Within PBE+D2, B2 AlFe (at 2.5 GPa) is found to have a near-Fermi-level density of states (DOS, window half-width ≈ 0.2 eV) of 1.047 states/eV per atom, a ⟨v_F⟩ of 3.295 10⁵ m/s, a spin polarization near E_F of -73.36 % and a maximum site-projected spin moment of 0.697 μ_B. In experiments on AlFe (Pm-3m) at ambient pressure, the ordered moment is 0 μB (for Fe).
Within DFT-PBE, Mo₂W (space group Fmmm, no. 69) (+1.5% biaxial strain in the (001) plane) is found to have a near-Fermi-level density of states (DOS, window half-width ≈ 0.2 eV) of 0.561 states/eV per atom, a ⟨v_F⟩ of 7.307 10⁵ m/s, a strain energy per atom of 9.539 meV per atom and an average in-plane normal stress (+ tensile, − compressive) of 6.433 GPa.
Within DFT-PBE, ordered Ta₀.₅Nb₀.₅C (space group P6̄m2, no. 187) (at 5 GPa, started as P-6m2) is found to have a near-Fermi-level density of states (DOS, window half-width ≈ 0.2 eV) of 0.440 states/eV per atom and a ⟨v_F⟩ of 6.005 10⁵ m/s.
Within SCAN, TiAlO₃ (space group Pm3̄m, no. 221) (at 4 GPa) is found to have a near-Fermi-level density of states (DOS, window half-width ≈ 0.2 eV) of 0.245 states/eV per atom.
ZnZr₂ (space group I4/mmm, no. 139) was studied in DFT-PBE, where its near-Fermi-level density of states (DOS, window half-width ≈ 0.2 eV) equals 1.093 states/eV per atom, its ⟨v_F⟩ equals 3.157 10⁵ m/s, its polycrystalline shear modulus in the Voigt-Reuss-Hill approximation equals 35.01 GPa, its Hill Young's modulus E_H equals 93.83 GPa, its elastic stiffness coefficient c11 equals 135.2 GPa and its elastic stiffness coefficient c12 equals 70.23 GPa.
simple cubic Sb (at 3 GPa) was studied in DFT-PBE (remark: doubtful), where its near-Fermi-level density of states (DOS, window half-width ≈ 0.2 eV) equals 0.471 states/eV per atom.
InSb (space group I-4m2) (on the lattice of GaSb) was studied in DFT-r2SCAN, where its near-Fermi-level density of states (DOS, window half-width ≈ 0.2 eV) equals 0.328 states/eV per atom and its ⟨v_F⟩ equals 13.55 10⁵ m/s.
Ge₂C₃ (space group R3m, no. 160) was studied in r2SCAN+rVV10, where its near-Fermi-level density of states (DOS, window half-width ≈ 0.2 eV) equals 0.151 states/eV per atom.
Sn₈AuNi (space group C222, no. 21) (-1% biaxial strain in the (001) plane) was studied in DFT-r2SCAN, where its near-Fermi-level density of states (DOS, window half-width ≈ 0.2 eV) equals 0.358 states/eV per atom, its strain energy per atom equals 2.247 meV per atom and its average in-plane normal stress (+ tensile, − compressive) equals -1.512 GPa.
Ni2Pd2GeSi3 (space group Pm) was studied in DFT-PBEsol, where its near-Fermi-level density of states (DOS, window half-width ≈ 0.2 eV) equals 0.297 states/eV per atom.
BaPd2CSe (space group P4mm) (+2% biaxial strain in the (100) plane, other dimensions held) was studied in DFT-PBE, where its near-Fermi-level density of states (DOS, window half-width ≈ 0.2 eV) equals 0.359 states/eV per atom.
Within PW91, cubic perovskite VSrO₃ (+1% biaxial strain in the (111) plane) is found to have a near-Fermi-level density of states (DOS, window half-width ≈ 0.2 eV) of 0.324 states/eV per atom and a maximum site-projected spin moment of 0.000 μ_B.